Simulation summary

AcRhH6 in R-3m by r²SCAN (remark: without LO-TO splitting) -> highest phonon wavenumber at q = 0 (without LO–TO splitting) 1998 cm-1
AlAsB3N3 in Amm2, under an applied pressure of 1.5 GPa by PBEsol (remark: without LO-TO splitting) -> highest phonon wavenumber at q = 0 (without LO–TO splitting) 1240 cm-1
Cu2GaRh in P4/mmm, +1% [110] uniaxial strain by SevenNet-0 (machine-learned potential) (remark: without LO-TO splitting) -> highest phonon wavenumber at q = 0 (without LO–TO splitting) 222 cm-1
Hf3Ir2Mo in Cmmm by r²SCAN (remark: without LO-TO splitting) -> highest phonon wavenumber at q = 0 (without LO–TO splitting) 208 cm-1
GeIr in P213 by PET-OMAD-S (machine-learned potential) (remark: without LO-TO splitting) -> highest phonon wavenumber at q = 0 (without LO–TO splitting) 225 cm-1
Al2GaInSb4 in P-4m2, under an applied pressure of 2 GPa by PBEsol (remark: without LO-TO splitting) -> highest phonon wavenumber at q = 0 (without LO–TO splitting) 335 cm-1
KInSe in Cmcm, on the lattice of KAuSe by PBEsol (remark: without LO-TO splitting) -> highest phonon wavenumber at q = 0 (without LO–TO splitting) 221 cm-1
Al5AsN2P2 in I-4m2, under an applied pressure of 3 GPa by r2SCAN+D4 (remark: without LO-TO splitting) -> highest phonon wavenumber at q = 0 (without LO–TO splitting) 635 cm-1
Ag3CaGa2 in Cmmm, under biaxial strain of +2% in the (001) plane, other dimensions fixed by r²SCAN (remark: without LO-TO splitting) -> highest phonon wavenumber at q = 0 (without LO–TO splitting) 201 cm-1
Al4GeIr5 in P4/mmm, +1% [110] uniaxial strain by r²SCAN (remark: doubtful: the k-mesh, or the interpolation on it, may be too coarse; without LO-TO splitting) -> highest phonon wavenumber at q = 0 (without LO–TO splitting) 439 cm-1
tungsten triselenide in Im-3, biaxial ε∥ = -2%, (001) plane by r²SCAN (remark: without LO-TO splitting) -> highest phonon wavenumber at q = 0 (without LO–TO splitting) 287 cm-1
ScSi2Ti2 in P4/mbm by PBEsol (remark: without LO-TO splitting) -> highest phonon wavenumber at q = 0 (without LO–TO splitting) 425 cm-1
CoGaScZn in F-43m by vdW-DF3-opt1 (remark: without LO-TO splitting) -> highest phonon wavenumber at q = 0 (without LO–TO splitting) 274 cm-1
BiInO2 in P63/mmc by BEEF-vdW (remark: without LO-TO splitting) -> highest phonon wavenumber at q = 0 (without LO–TO splitting) 483 cm-1
CoCu2O2S2Sr2 in I4/mmm by MACE-MPA-0 (machine-learned potential) (remark: doubtful: it relaxed to a cell whose proportions differ from the given one's by over 8%; without LO-TO splitting) -> highest phonon wavenumber at q = 0 (without LO–TO splitting) 396 cm-1
AgMo3 in P2/m by HSE06 (remark: without LO-TO splitting) -> highest phonon wavenumber at q = 0 (without LO–TO splitting) 245 cm-1
B2 iron monoaluminide by BEEF-vdW (remark: without LO-TO splitting) -> highest phonon wavenumber at q = 0 (without LO–TO splitting) 349 cm-1
AgTaTiW in P4mm by PBEsol (remark: without LO-TO splitting) -> highest phonon wavenumber at q = 0 (without LO–TO splitting) 260 cm-1
As2K3Na6P in Immm, biaxial ε∥ = -1.5%, (010) plane by HSE06 (remark: without LO-TO splitting) -> highest phonon wavenumber at q = 0 (without LO–TO splitting) 209 cm-1
zinc blende cadmium monosulfide, -2% [001] uniaxial strain by r²SCAN (remark: without LO-TO splitting) -> highest phonon wavenumber at q = 0 (without LO–TO splitting) 231 cm-1; vs experiment: CdS (F-43m): highest zone-centre phonon 246 cm⁻¹ (film, 4.1 nm, 100 K, in situ resonant Raman)
Sc3Se2S2 in C2/m, +3% biaxial strain in the (001) plane by PBEsol (remark: without LO-TO splitting) -> highest phonon wavenumber at q = 0 (without LO–TO splitting) 300 cm-1
CuTa in P-6m2 by HSE12s+SOC (remark: without LO-TO splitting) -> highest phonon wavenumber at q = 0 (without LO–TO splitting) 202 cm-1
CsGdO2 in P63/mmc by r²SCAN (remark: without LO-TO splitting) -> highest phonon wavenumber at q = 0 (without LO–TO splitting) 460 cm-1
Cs2La2SSe3 in P3m1 by PBEsol (remark: without LO-TO splitting) -> highest phonon wavenumber at q = 0 (without LO–TO splitting) 227 cm-1
CsLi2Sb in Fm-3m by HSE06 (remark: without LO-TO splitting) -> highest phonon wavenumber at q = 0 (without LO–TO splitting) 188 cm-1
Ga2MoTi2 in C2/m by PBEsol (remark: without LO-TO splitting) -> highest phonon wavenumber at q = 0 (without LO–TO splitting) 276 cm-1
GaRuZn in Cmcm by HSE06 (remark: without LO-TO splitting) -> highest phonon wavenumber at q = 0 (without LO–TO splitting) 261 cm-1
AuIrV4 in P4/mmm by HSE06 (remark: without LO-TO splitting) -> highest phonon wavenumber at q = 0 (without LO–TO splitting) 303 cm-1
AlGe5Ni4Ru2 in I4/mmm by r²SCAN (remark: without LO-TO splitting) -> highest phonon wavenumber at q = 0 (without LO–TO splitting) 317 cm-1
Cl2FRb in P4/mmm, uniaxially strained by +1% along [100], zero transverse strain by B3LYP (remark: without LO-TO splitting) -> highest phonon wavenumber at q = 0 (without LO–TO splitting) 464 cm-1
MgPb2Se3 in P-3m1 by r²SCAN (remark: without LO-TO splitting) -> highest phonon wavenumber at q = 0 (without LO–TO splitting) 230 cm-1
Bi2CdSe2Te2 in C2, same cell size and shape as CdIn2Te2Se2 by PBEsol (remark: without LO-TO splitting) -> highest phonon wavenumber at q = 0 (without LO–TO splitting) 169 cm-1